| Compound | Symmetry | Case | Theory | Remark | Result | lab value |
|---|---|---|---|---|---|---|
| CrB-type YGe | #63 | uniaxially strained by -2.4% along [100] | HSE | - | calculated band gap 0.00 eV | unstrained YGe (Cmcm): band gap = 0 eV (metallic, no gap) |
| Ti5Ga | #65 | uniaxially strained by +2% along [001] | r²SCAN | - | calculated band gap 0.00 eV | - |
| B5Bi2As2Sb | #160 | under biaxial strain of +2% in the (0001) plane | GGA-PBEsol | - | volume 17.6 Å³/atom | - |
| Ti3C2N | #164 | - | SevenNet-l3i5 (machine-learned potential) | without LO-TO splitting | highest zone-center phonon frequency 662 cm-1 | - |
| RbIBr2 | #194 | - | WC | - | formation energy -1.10 eV/atom | - |
| Zr3Ti3Sn2P | #189 | cell parameters taken from Zr3Ti3Ge2P | HSE | - | density of states within about 0.2 eV of the Fermi level 0.216 states/eV per atom | - |
| In4As3Bi | P-43m | - | r²SCAN | - | density 6.011 g/cm³; mean distance to the nearest neighbour 2.698 Å; lattice constant a 6.272 Å; mean distance from the In site to its 4 nearest neighbours 2.718 Å | - |
| InGeSn4Te6 | #12 | - | GGA-PBEsol | doubtful: the cell and its end members may not have kept one structure | energy of mixing from InSn2Te3 and GeSn2Te3 in the P-3m1 structure 2.658 meV/atom | - |
| Mg6SeTe5 | #146 | under biaxial strain of +2% in the (10-10) plane | rev-vdW-DF2 | - | calculated band gap 2.01 eV | - |
| Na2Li2HfO4 | C2/m | - | HSE | - | calculated smallest direct gap 4.901 eV | - |
| ZnTe | F-43m | -1.2% uniaxial strain along [001] | HSE | - | calculated smallest direct gap 2.211 eV | unstrained ZnTe (F-43m): band gap = 2.26 eV |
| Mg3Zn2O5 | #166 | under biaxial strain of -1.6% in the (0001) plane | GAM | - | energy relative to the unstrained cell 6.202 meV/atom; mean in-plane stress, positive in tension -5.798 GPa | - |
| SiC | #65 | at 3 GPa | MS2 | - | calculated band gap 0.00 eV | SiC (6H) at ambient pressure: band gap = 3.0 eV (approximate value) |
| ilmenite-type MgGeO3 | #148 | under biaxial strain of -1.5% in the (10-10) plane | MACE-MPA-0+D3(BJ) (machine-learned potential) | - | volume 9.7 Å³/atom | unstrained MgGeO3 (R-3): volume = 9.67 Å³/atom (diffraction) |
| SnSi3O8 | #71 | cell parameters taken from SnGe3O8 | revTPSS | - | calculated band gap 2.26 eV | - |
| Ag2TlInI4 | #10 | - | MACE-MPA-0 (machine-learned potential) | - | bulk modulus 24 GPa | - |
| SrGa3 | #166 | - | BEEF-vdW | - | volume 24.8 Å³/atom | - |
| MgSnO2 | I4mm | +1% biaxial strain in the (100) plane, other dimensions held | HSE06+D3 | without LO-TO splitting | highest zone-center phonon frequency 581 cm-1 | - |
| NbCu3 | I4/mmm | on the lattice of NbAl3 | LDA | - | density of states within about 0.2 eV of the Fermi level 1.091 states/eV per atom; mean Fermi velocity 2.547 10⁵ m/s | - |
| InGaAl2Sb3As | Cm | - | GGA-PBEsol | - | volume 28.7 Å³/atom | - |
| Cs2Na2SeTe | #99 | - | r2SCAN0 | - | calculated smallest direct gap 3.908 eV | - |
| V3RuN | Pm-3m | - | GGA-PBEsol | - | density of states within about 0.2 eV of the Fermi level 0.829 states/eV per atom; shear modulus (Hill average) 90.28 GPa; Young's modulus (Hill average) 244.1 GPa; elastic constant C11 488.1 GPa; elastic constant C12 167.2 GPa; elastic constant C44 60.20 GPa | - |
| VNICl3 | P-1 | - | PET-MAD-S 1.6+D3(BJ) (machine-learned potential) | without LO-TO splitting | highest zone-center phonon frequency 1067 cm-1 | - |
| HfSe3 | #11 | uniaxially strained by +0.75% along [010] | OFR2 | - | calculated band gap 0.46 eV | unstrained HfSe3 (ZrSe3 type, P21/m): optical gap = 1.02 eV (diffuse reflectance spectroscopy) |
| VClBr3 | #31 | at 3 GPa | LDA+U | - | net magnetic moment 0.20 μB/atom | - |
| Mg2CdZnSe2S2 | #5 | - | GGA-PBEsol | - | formation energy -0.99 eV/atom | - |
| InGa3Al4P8 | R3m | - | LDA | doubtful: it includes the strain energy of another functional's geometry | formation energy -0.49 eV/atom | - |
| Y2AgSn | #38 | - | HSE | - | transverse speed of sound in a polycrystal 2.467 km/s; elastic Debye temperature 272.9 K | - |
| Hf2GaN | #160 | - | GGA-PBEsol | - | volume 15.2 Å³/atom | - |
| MgNbVO2F8 | #8 | - | rVV10 | - | volume 15.1 Å³/atom | - |
| Ni10SnSi | #12 | - | HSE | doubtful: the cell isn't fully relaxed | volume 11.6 Å³/atom | - |
| CaCd2ZnS4 | R3m | on the lattice of CaCd2ZnSe4 | HSE | - | calculated smallest direct gap 2.146 eV | - |